Calculated properties

At the r2SCAN+D3(BJ)-ATM level, a Se_N center (site 2 of 2) in monoclinic AuAgC4N4 (space group P2/c) (1/16 substitution) shows a calculated largest eigenvalue gap in the neighborhood of the Fermi level of 1.017 eV and a calculated ε(lowest unoccupied) − ε(highest occupied) of 0.523 eV.
At the r2SCAN level, a Pt_Cu center in tetragonal SrCu2O2 (space group I4_1/amd) (1/12 substitution) shows a calculated largest eigenvalue gap in the neighborhood of the Fermi level of 1.458 eV and a calculated ε(lowest unoccupied) − ε(highest occupied) of 0.083 eV. In experiments on undoped SrCu2O2 (I41/amd), the band gap is 3.34 eV (polycrystal, spectroscopic ellipsometry).
According to HSE06, a Pb_Sc center in rhombohedral Y2Sc2GaN5 (space group R-3m) (1/6 substitution) has a calculated largest eigenvalue gap in the neighborhood of the Fermi level of 0.911 eV and a calculated ε(lowest unoccupied) − ε(highest occupied) of 0.000 eV.
At the LDA level, a V_Ge× center in monoclinic SrGeN2 (space group P2_1/c) (32-atom host supercell) (remark: doubtful) shows a calculated largest eigenvalue gap in the neighborhood of the Fermi level of 1.839 eV.
At the LDA level, MgCd2ZnSe4 (space group P3m1) shows a calculated largest eigenvalue gap in the neighborhood of the Fermi level of 0.705 eV and a calculated ε(lowest unoccupied) − ε(highest occupied) of 0.705 eV.
According to r2SCAN+rVV10, Re substituting for Mg in NiAs-type MgTe (space group P63/mmc) (1 in 18) has a calculated largest eigenvalue gap in the neighborhood of the Fermi level of 0.234 eV and a calculated ε(lowest unoccupied) − ε(highest occupied) of 0.000 eV. Measurements on undoped MgTe (phase not stated) find a band gap of 3.6 eV.
At the PBEsol level, a Sr_K center in monoclinic Rb4K2Fe2O5 (space group Cm) (1/4 substitution) shows a calculated largest eigenvalue gap in the neighborhood of the Fermi level of 1.262 eV and a calculated ε(lowest unoccupied) − ε(highest occupied) of 0.000 eV.
According to LDA, cinnabar (mercury(II) sulfide) has a calculated largest eigenvalue gap in the neighborhood of the Fermi level of 0.903 eV and a calculated ε(lowest unoccupied) − ε(highest occupied) of 0.903 eV. As measured, HgS (P3221) has a band gap of 2.0 eV.
At the HSE06 level, rhombohedral Ba2SrV2O8 (space group R-3m) shows a calculated largest eigenvalue gap in the neighborhood of the Fermi level of 5.333 eV and a calculated ε(lowest unoccupied) − ε(highest occupied) of 5.333 eV.
At the HSE06 level, a Ge_Ga center (site 1 of 3) in orthorhombic Ga5AlN6 (space group Pmm2) (1/20 substitution) shows a calculated largest eigenvalue gap in the neighborhood of the Fermi level of 3.168 eV and a calculated ε(lowest unoccupied) − ε(highest occupied) of 0.000 eV.
At the HSE06 level, a Fe_Ga center in wolframite-type gallium orthotantalate (1/4 substitution) shows a calculated largest eigenvalue gap in the neighborhood of the Fermi level of 3.946 eV, a calculated ε(lowest unoccupied) − ε(highest occupied) of 3.946 eV, a total spin moment m_s of the cell of 5 μ_B and a largest local magnetic moment (spin contribution) of 4.176 μ_B. Experimentally, undoped GaTaO4 (P2/c) has a band gap of 4.61 eV (powder, diffuse reflectance).
According to LDA, an O_S center in rhombohedral ZnPS3 (space group R-3) (1/24 substitution) has a calculated largest eigenvalue gap in the neighborhood of the Fermi level of 1.878 eV and a calculated ε(lowest unoccupied) − ε(highest occupied) of 1.878 eV. As measured, ZnPS3 (C2/m) has an optical gap of 3.3 eV (taking the gap as direct, at room temperature, from a Tauc plot of absorption, on a single crystal).
According to PBEsol, a neutral O vacancy in KLi6BiO6 (space group R-3m) (28-atom cell) (remark: doubtful) has a calculated largest eigenvalue gap in the neighborhood of the Fermi level of 0.912 eV.
At the LDA level, a Hg_Cd center (site 1 of 8) in rhombohedral ordered CdS0.75Se0.25 (space group R3m) (1/24 substitution) shows a calculated largest eigenvalue gap in the neighborhood of the Fermi level of 0.353 eV and a calculated ε(lowest unoccupied) − ε(highest occupied) of 0.353 eV.
At the HISS+SOC level, a S_O center in rhombohedral Ca2LaBiO6 (space group R-3) (16.7% S doping) shows a calculated largest eigenvalue gap in the neighborhood of the Fermi level of 3.146 eV and a calculated ε(lowest unoccupied) − ε(highest occupied) of 3.146 eV.
According to HSE06, an I_Se center (next to 3 Cd and 1 Hg) in monoclinic Cd4Hg3S5Se2 (space group Cm) (1/6 substitution) has a calculated largest eigenvalue gap in the neighborhood of the Fermi level of 0.244 eV and a calculated ε(lowest unoccupied) − ε(highest occupied) of 0.000 eV.
According to HSE06, monoclinic ordered ZnSe0.8Te0.2 (space group Cm) has a calculated largest eigenvalue gap in the neighborhood of the Fermi level of 1.871 eV and a calculated ε(lowest unoccupied) − ε(highest occupied) of 1.871 eV.
At the HSE06@PBE level, a V_Te× center (site 1 of 2) in trigonal ordered ZnS0.5Se0.25Te0.25 (space group P3m1) (48-atom host supercell) shows a calculated largest eigenvalue gap in the neighborhood of the Fermi level of 1.308 eV and a calculated ε(lowest unoccupied) − ε(highest occupied) of 1.308 eV.
According to HSE06, a Ga_Zn center (site 1 of 2) in trigonal MgBeZn2Te4 (space group P3m1) (1/8 substitution) (remark: doubtful) has a calculated largest eigenvalue gap in the neighborhood of the Fermi level of 1.182 eV, a total spin moment m_s of the cell of 0.500 μ_B and a largest local magnetic moment (spin contribution) of 0.126 μ_B.
According to vdW-DF2, a Ga_P× center (site 3 of 8) in trigonal ordered Ga0.75Al0.25P (space group P3m1) (48-atom host supercell) (remark: doubtful) has a calculated largest eigenvalue gap in the neighborhood of the Fermi level of 0.555 eV.
According to HSE06, orthorhombic LiSc2NbN4 (space group Fmm2) has a calculated largest eigenvalue gap in the neighborhood of the Fermi level of 1.620 eV and a calculated ε(lowest unoccupied) − ε(highest occupied) of 1.620 eV.
At the HISS level, a Sb_Pb center in orthorhombic BaPbHf2O6 (space group Amm2) (1/4 substitution) shows a calculated largest eigenvalue gap in the neighborhood of the Fermi level of 3.155 eV, a calculated ε(lowest unoccupied) − ε(highest occupied) of 2.056 eV, a total spin moment m_s of the cell of 1 μ_B and a largest local magnetic moment (spin contribution) of 0.170 μ_B.
According to HSE06, a Re_Cu center in tetragonal copper zinc tin sulphide (Cu2ZnSnS4) (space group I-42m) (1/8 substitution) has a calculated largest eigenvalue gap in the neighborhood of the Fermi level of 0.624 eV and a calculated ε(lowest unoccupied) − ε(highest occupied) of 0.000 eV.
At the HSE06 level, an Ag_i× center in trigonal KAgZrF6 (space group P312) (27-atom host supercell) shows a calculated largest eigenvalue gap in the neighborhood of the Fermi level of 2.736 eV, a calculated ε(lowest unoccupied) − ε(highest occupied) of 0.934 eV, a total spin moment m_s of the cell of 1 μ_B and a largest local magnetic moment (spin contribution) of 0.136 μ_B.
At the r2SCAN+D3(BJ)-ATM level, Rb2AgCuBr4Cl2 (space group I4/mmm) shows a calculated largest eigenvalue gap in the neighborhood of the Fermi level of 2.373 eV and a calculated ε(lowest unoccupied) − ε(highest occupied) of 0.000 eV.
According to PBEsol, tetragonal ordered Sn0.1Si0.9 (space group I-4) has a calculated largest eigenvalue gap in the neighborhood of the Fermi level of 0.474 eV and a calculated ε(lowest unoccupied) − ε(highest occupied) of 0.474 eV.
At the SOGGA level, a Ge_P center (site 4 of 4) in triclinic InGa6P7 (space group P1) (1/21 substitution) shows a calculated largest eigenvalue gap in the neighborhood of the Fermi level of 1.299 eV and a calculated ε(lowest unoccupied) − ε(highest occupied) of 0.000 eV.
According to HSE06, an In_Al× center (site 1 of 3) in monoclinic ordered In0.25Al0.75N (space group P2_1) (32-atom host supercell) has a calculated largest eigenvalue gap in the neighborhood of the Fermi level of 3.721 eV and a calculated ε(lowest unoccupied) − ε(highest occupied) of 3.721 eV.
According to r2SCAN, a Mg_Cd center in chalcopyrite cadmium germanium diarsenide (space group I-42d) (1/8 substitution) has a calculated largest eigenvalue gap in the neighborhood of the Fermi level of 0.222 eV and a calculated ε(lowest unoccupied) − ε(highest occupied) of 0.222 eV. Experimentally, undoped CdGeAs2 (I-42d) has a band gap of 0.53 eV.
At the HSE06 level, Cl substituting for Te (next to 3 In) in AgIn2Te3I (space group Cm) (8.33% Cl) shows a calculated largest eigenvalue gap in the neighborhood of the Fermi level of 0.703 eV and a calculated ε(lowest unoccupied) − ε(highest occupied) of 0.000 eV.
At the DD-RSH-CAM level, a neutral Se vacancy (next to 3 Al) in AlAsSe3 (space group C2/m) (30-atom cell) shows a calculated largest eigenvalue gap in the neighborhood of the Fermi level of 1.471 eV and a calculated ε(lowest unoccupied) − ε(highest occupied) of 1.471 eV.
According to HSE06, Sb substituting for Hg (site 2 of 2) in CuHgSeBr (space group Pmma) (1 in 8) has a calculated largest eigenvalue gap in the neighborhood of the Fermi level of 1.147 eV, a calculated ε(lowest unoccupied) − ε(highest occupied) of 0.236 eV, a total spin moment m_s of the cell of 1 μ_B and a largest local magnetic moment (spin contribution) of 0.228 μ_B.